{"formula": "rhombohedral CsF6Os", "sg": "R-3m", "xc": "WC", "net magnetic moment μ [μB/atom]": 0.38}
{"formula": "cubic CoFe2Si", "sg": "F-43m", "case": "fixed Fe2CoGe cell", "xc": "DFT-PBEsol", "net magnetic moment μ [μB/atom]": 1.24, "experiment": "unstrained CoFe2Si (F-43m): saturation moment per atom = 1.22 μB (polycrystal, 5 K, SQUID magnetometry at 5 T)"}
{"formula": "tetragonal Mn3MoRu2", "sg": "P4/mmm", "xc": "DFT-r2SCAN", "remark": "doubtful", "net magnetic moment μ [μB/atom]": 1.26}
{"formula": "1T-Se2V", "case": "ε_biax = -1.6% in the (0001) plane", "xc": "HSE06+D3(BJ)", "net magnetic moment μ [μB/atom]": 0.38}
{"formula": "cubic perovskite SrFeO3", "sg": "Pm-3m", "xc": "rSCAN", "net magnetic moment μ [μB/atom]": 0.77, "experiment": "saturation moment per atom = 0.7 μB (in a saturating field, 4 K, pulsed-field magnetization along [111])"}
{"formula": "V2MoFe", "sg": "F-43m", "xc": "vdW-DF-cx", "net magnetic moment μ [μB/atom]": 0.12}
{"formula": "orthorhombic AsCaMn2N", "sg": "Cmcm", "xc": "r2SCAN50", "net magnetic moment μ [μB/atom]": 0.00}
{"formula": "trigonal Cu3Ni2Ru", "sg": "P3m1", "xc": "DFT-HSE06", "net magnetic moment μ [μB/atom]": 0.51}
{"formula": "Ti4Co3Cu", "sg": "Pmmm", "xc": "PBEsol+SOC", "remark": "doubtful: the result may owe much to the strain of another method's geometry", "net magnetic moment μ [μB/atom]": 0.18}
{"formula": "cubic Co2Si", "sg": "Fm-3m", "xc": "HISS", "remark": "doubtful", "net magnetic moment μ [μB/atom]": 0.39}
{"formula": "monoclinic Fe3Pt8Ru", "sg": "C2/m", "xc": "DFT-PBEsol", "remark": "not the ground state", "net magnetic moment μ [μB/atom]": 0.91}
{"formula": "orthorhombic Br5ClRb2V2", "sg": "Amm2", "xc": "HSE03", "remark": "not the ground state", "net magnetic moment μ [μB/atom]": 0.60}
{"formula": "Fe2Ni2Tl", "sg": "R-3m", "xc": "DFT (LDA)", "net magnetic moment μ [μB/atom]": 1.32}
{"formula": "cubic CoFeRhSi", "sg": "F-43m", "case": "+2% [001] uniaxial strain", "xc": "DFT-HSE06", "net magnetic moment μ [μB/atom]": 1.50}
{"formula": "tetragonal AlNiZn", "sg": "P4_2/mmc", "case": "fixed NiZnGa cell", "xc": "AM05", "net magnetic moment μ [μB/atom]": 0.00}
{"formula": "cubic GdInPd2", "sg": "Fm-3m", "case": "ε_biax = +2% in the (001) plane, all other strains zero", "xc": "DFT-HSE06", "net magnetic moment μ [μB/atom]": 1.82}